Calculated properties

PBEsol ΔSCF, scaled to measurement gives YBO3 in Cmcm an estimated energy of Ce³⁺'s lowest 4f-5d absorption of 3.47 eV.
r2SCAN+rVV10 predicts that La4N3 in C2/m has a formation energy of -1.37 eV per atom.
DFT (r2SCAN) gives Cd3TeSe2(1 3 2) surface in Imm2 a surface energy of 0.32 J/m².
DFT (r2SCAN) gives CaMg6Ga2 in P4/mmm a net magnetic moment of 0.00 μB per atom.
DFT (r2SCAN) gives Ba2Ag2Te3 in C2/m a density of 6.11 g/cm³, an energy above competing phases of 33 meV/atom and a cohesive energy of 3.61 eV/atom.
DFT (r2SCAN) predicts that Y3Ni2In3(11-21) surface in P-62m (spin-unpolarized) has a surface energy of 1.11 J/m².
r2SCAN+rVV10 predicts that Dy5SnSe4 in I4/m (remark: 4f levels left out) has a computed band gap of 0.00 eV.
r2SCAN+rVV10 gives C4P2F12 in P-1 a net magnetic moment of 0.00 μB per atom.
the study of a defect in HSE06 (with r2SCAN's lattice and size correction) gives substitutional chlorine on the selenium site in InSbSe3 in Pnma a defect's donor level by HSE06, below the conduction-band bottom of 0.25 eV, a defect's acceptor level by HSE06, above the valence-band top of 1.47 eV and a defect's deepest level by HSE06, from the nearer band edge of 0.25 eV.
DFT (r2SCAN) gives the (01-1) surface of Ba4Sn11RuO16 in P1 a surface energy of 0.37 J/m².
r2SCAN+U+rVV10 predicts that FeTiO3 in P-1 has a shear modulus of 67 GPa and a Young's modulus of 180 GPa.
r2SCAN+rVV10 gives Cu16Mg8Sn7RuTe32 in I-42m a computed band gap of 0.44 eV.
DFT (r2SCAN) predicts that Sr2LaGaO5 in Pna21 has a density of 5.69 g/cm³, an energy above competing phases of -7 meV/atom and a cohesive energy of 5.72 eV/atom.
DFT (r2SCAN) gives HfZrN(10-13) surface in P3m1 a surface energy of 2.13 J/m².
DFT (r2SCAN) predicts that Mn2Fe5 in P-1 has a computed band gap of 0.00 eV.
DFT (r2SCAN) gives CuNb8Mo3O30(O2) in P1 a volume of 13.9 Å³ per atom.
HSE06+D3 gives SbTe16Se7O56 in Cm a formation energy of -0.82 eV per atom.
HSE06+MBD-FI (on r2SCAN+D4's structures) gives HfTe5 in Cmcm (scheme: MBD-FI, parts: layers) an exfoliation energy in HSE06+MBD-FI of 14.37 meV/Å².
DFT (r2SCAN) predicts that Zn2Sc2O5 in R3m has a computed band gap of 3.04 eV.
DFT (r2SCAN) gives Ce3P2Te in P-3m1 a density of 5.91 g/cm³, an energy above competing phases of -8 meV/atom, a cohesive energy of 5.30 eV/atom and a states at Fermi level of 0.34 per eV per atom.
r2SCAN+rVV10 gives NH4PbI3 in Pnma a computed band gap of 2.76 eV.
DFT (r2SCAN) predicts that Mn2Sc2O7 in Fd-3m has an elongation of the equilibrium shape of 1 and a flatness of the equilibrium shape of 1.
DFT (r2SCAN) gives Zr2Fe3Si(0001) surface in P63/mmc an adsorption energy of COOH by r2SCAN of -2.55 eV, an adsorption energy of HCOO by r2SCAN of -3.81 eV and an adsorption energy of COOH less that of HCOO by r2SCAN of 1.255 eV.
hybrid DFT (HSE06) predicts that Cu2CdGeTe2S2 in C2 has a computed least direct gap of 1.10 eV and a computed band gap with spin-orbit coupling of 1.01 eV.
r2SCAN+rVV10 gives orthorhombic BeSiN2(0 1 0) surface in Pna21 (atoms: as cut) a semilocal ionisation energy of 6.49 eV and a semilocal electron affinity of 0.74 eV.
DFT (r2SCAN) predicts that Ca16NiSi7O32 in Cm has a density of 3.03 g/cm³ and a cohesive energy of 6.06 eV/atom.
DFT (r2SCAN) gives Tm2Cu2Hg in P4/mbm a shear modulus of 32 GPa and a Young's modulus of 86 GPa.
DFT (r2SCAN) gives marcasite-type RuN2 a shear modulus of 180 GPa and a Young's modulus of 453 GPa.
DFT (r2SCAN) predicts that Cs6OCl4 in R-3c has a computed band gap of 2.52 eV.
DFT (r2SCAN) gives the (210) surface of Hf2Ir in Pnma a work function of 4.15 eV.
DFT (r2SCAN) predicts that the (412) surface of SrPtSi in P213 has a surface energy of 1.21 J/m².
r2SCAN+rVV10 gives InAsSe in C2/m a computed excess of a free layer's least direct gap over its band gap of 0.08 eV, a depth of a free layer's highest filled level below the vacuum's of 5.329 eV, a step in the vacuum level across a free layer of 0.00 eV, a computed excess of a free layer's band gap over the crystal's of 0.13 eV and a net moment of a free layer of 0 μB per nm².